DFT results

Formula	Space group	Theory	Shear modulus [GPa]	Young's modulus [GPa]	lab value
9R-BaO₃Ru	-	GGA-PBEsol	45	121	-
GaRuO4	P21/c	r2SCAN+rVV10	94	249	-
Bi₃F₁₄In₃O₂	Pc	r2SCAN+rVV10	33	88	-
Ag₃Pd	Cmmm	r²SCAN	36	98	-
Au₄Co₄Mn₅Sn	Cmmm	r²SCAN	59	156	-
AsO2	Pnma	r2SCAN+rVV10	23	59	-
C40 NbSi₂	-	r²SCAN	152	358	shear modulus 153.2 GPa (single crystal, resonant ultrasound spectroscopy), Young's modulus 362 GPa
AlCoO₃	R-3	r²SCAN	158	396	-